We ran r2SCAN+rVV10 on HfSeS (space group No. 216) and found that its ΔE_f is -1.7 eV atom⁻¹.
When Ca4SH8O7 (space group No. 156) is calculated with r2SCAN+rVV10, the energy per unit area required to peel a layer from the bulk is 20.7 meV/Å².
We ran DFT-r2SCAN on TaO5As (space group No. 36) and found that its high-frequency dielectric constant ε_∞ (r2SCAN) is 3.52.
We ran DFT-r2SCAN on the ruthenium rhodium silicide RuRh2Si4 (space group No. 98) and found that its density is 6.87 g/cm3, its energy of cohesion is 5.77 eV atom⁻¹ and its density of states at the Fermi level is 0.015 per eV per atom.
When AlAgSiO4 (space group No. 173) is calculated with DFT-HSE06, the mean atomic volume is 18 Å³/atom.
We ran r2SCANh on Sn7AlGa15SiO40 (space group No. 6) and found that its density is 5.78 g/cm3.
When the (101) surface plane of platinum gallium silicide Pt3Ga2Si4 (space group No. 59) is calculated with DFT-r2SCAN, the E_vac − E_F is 4.8 eV.
When low-temperature 4H-strontium manganite is calculated with DFT-HSE06, the maximum local moment m_max is 2.53 Bohr magnetons, the μ_0M_s is 0.00 T and the energy gain of the FM state over the most stable alternative spin configuration is -67 meV per magnetic atom. As measured, it has an ordered moment of 2.27 μB (4-layer polytype, for Mn, neutron powder diffraction).
We ran DFT-r2SCAN on Cu2MgSiS4 (space group Pmn21) and found that its net spin moment is 0.0 Bohr magnetons per atom.
We ran DFT-r2SCAN on Al4Ni15Co25SrLiB12 (space group No. 160) and found that its net spin moment is 0.7 Bohr magnetons per atom.
When HgZn2Te3 (space group Cc) is calculated with DFT-HSE06, the calculated E_g^dir is 1.44 eV.
When the magnesium nickel palladium oxide Mg8Ni15PdO24 (space group No. 35) is calculated with r2SCAN+U, the density is 5.83 g/cm3 and the decomposition energy (negative if stable) is 32 meV per atom.
We ran DFT-r2SCAN on Ta4Ir5Al (space group P2/m) and found that its mean atomic volume is 15 Å³/atom.
When Ta8CuY4LiRb2O28 (space group No. 5) is calculated with DFT-HSE06, the calculated E_g is 3.3 eV.
We ran r2SCAN+rVV10 on Li2BeSiO4 (space group I-42m) and found that its density is 2.80 g/cm3 and its energy of cohesion is 5.70 eV atom⁻¹. In the lab, Li2BeSiO4 (liberite, Pc) shows a density of 2.69 g/cm³ (measured specific gravity).
We ran DFT-r2SCAN on Ti24N31 (space group C2/m) and found that its K_0 is 158 GPa.
When Ti3V2Si3 (space group P63/mcm) (ion: V, by: vacancy, directions: 1) is calculated with a learned potential (on structures that it relaxed and DFT didn't), the MLIP migration energy for vacancy-mediated V diffusion along the most favorable pathway is 1.93 eV.
When the (0001) surface plane of Sr3O4H2 (space group No. 166) is calculated with band alignment in G0W0 (on r2SCAN's bands), the G0W0 ionization potential of the most stable surface is 5.86 eV and the EA (G0W0) is -0.29 eV.
We ran DFT-r2SCAN on the magnesium scandium tin oxide Mg2Sc2Sn2O9 (space group No. 165) and found that its K_0 is 163 GPa.
We ran DFT-r2SCAN on the (112) surface plane of Zn3Be12Cu8Zr2Sc4 (space group No. 12) and found that its surface formation energy is 2.0 J m-2.
When Sr2(AsO4)Cl (space group Pbcm) is calculated with a search for surface states (r2SCAN), the calculated surface E_g with a semi-local functional is 4.92 eV.
When the (105) surface plane of Cu-Au compound CuAu2 (space group No. 139) is calculated with DFT-r2SCAN, the E_vac − E_F is 5.0 eV.
We ran DFT-r2SCAN on Re23OsAl24Si24 (space group Amm2) and found that its K_0 is 224 GPa.
When La2Ba2GeS3 (space group No. 51) is calculated with r2SCAN+rVV10, the calculated E_g is 0.0 eV.
When GaPO4 (space group P2/c) (carriers: electrons) is calculated with HSE06 with spin-orbit coupling where it matters, over all directions, the effective mass of electrons is 0.51 m₀.
We ran DFT-r2SCAN on the rubidium gadolinium scandium oxide Rb3GdSc2O6 (space group No. 122) and found that its density is 4.13 g/cm3, its decomposition energy (negative if stable) is 71 meV per atom and its energy of cohesion is 5.45 eV atom⁻¹.
When Mg2Ir (space group I4/mmm) is calculated with DFT-r2SCAN, the K_0 is 84 GPa.
When Ca2BaNTe (space group No. 123) is calculated with DFT-PBEsol, the ΔE_f is -1.0 eV atom⁻¹.
We ran DFT-r2SCAN on the (01-1) surface plane of Bi10Ge4O23 (space group No. 1) and found that its surface formation energy is 0.7 J m-2.
We ran r2SCAN+rVV10 on the (211) surface plane of Cd14SiTe16 (space group No. 121) and found that its surface formation energy is 0.5 J m-2.
We ran DFT-r2SCAN on Pd3SbS5 (space group No. 19) and found that its net spin moment is 0.0 Bohr magnetons per atom.
We ran r2SCAN+rVV10 on the calcium scandium indium telluride CaSc7In8Te16 (space group No. 12) and found that its ΔE_f is -1.0 eV atom⁻¹.